Computed values

[DFT-PBE] Ta5ZnB4 (P4/m): V/N = 12.3 Å³/atom
[hybrid DFT (HSE06)] BaSrZr2O6 (I-42m): V/N = 14.3 Å³/atom
[DFT (r2SCAN)] Gd2Cu6P5 (I4/mmm): V/N = 15.3 Å³/atom
[hybrid DFT (HSE06)] β-Ca2SiO4 (P2_1/c): V/N = 12.3 Å³/atom; vs experiment: volume 12.36 Å³/atom (diffraction)
[DFT (r2SCAN)] Li2CdSn (P63/mmc): V/N = 21.8 Å³/atom
[r2SCAN+rVV10] CsNaPdBi2 (Cmcm): V/N = 33.0 Å³/atom
[DFT-PBE] Ti6BiSb (Pm-3): V/N = 18.2 Å³/atom
[r2SCAN+U] Sc2Cr3O12 (R32): V/N = 17.2 Å³/atom
[DFT (r2SCAN)] Heusler Ru2TaGa (Fm-3m): V/N = 14.5 Å³/atom
[DFT (r2SCAN)] TlY2CoO5 (Immm): V/N = 13.0 Å³/atom
[DFT (r2SCAN)] Fe4As3P (Pm): V/N = 13.3 Å³/atom
[DFT (r2SCAN)] Na3SbS3 (R3m): V/N = 26.1 Å³/atom
[DFT (r2SCAN)] Mn6RhGa (P4/mmm): V/N = 14.3 Å³/atom
[DFT (r2SCAN)] gamma-CsPbBr3: V/N = 40.5 Å³/atom; vs experiment: volume 39.83 Å³/atom (diffraction)
[r2SCAN+rVV10] S2O2Cl5 (R3): V/N = 24.1 Å³/atom
[DFT (r2SCAN)] Ba2V3O9 (P2_1): V/N = 14.9 Å³/atom; vs experiment: volume 14.70 Å³/atom (diffraction)
[DFT (r2SCAN)] Ba2SrMoO6 (I4/m): V/N = 15.7 Å³/atom
[DFT-PBE] MnFe4CoSi4 (Cm): V/N = 10.7 Å³/atom
[DFT-PBE] Ba2ScMoO6 (Fm-3m): V/N = 13.9 Å³/atom
[r2SCAN+U] KInTi2O6 (Pmc2_1): V/N = 11.3 Å³/atom
[r2SCAN+D4] Ge2SeS (Pm): V/N = 23.1 Å³/atom
[DFT-PBE] KFeO2 (I-42d): V/N = 16.1 Å³/atom; vs experiment: KFeO2 (Pbca): volume 15.55 Å³/atom (diffraction)
[DFT (r2SCAN)] RbK3Ni4O8 (Cmm2): V/N = 14.2 Å³/atom
[r2SCAN+rVV10] Y4NiMn3O12 (P-1): V/N = 10.9 Å³/atom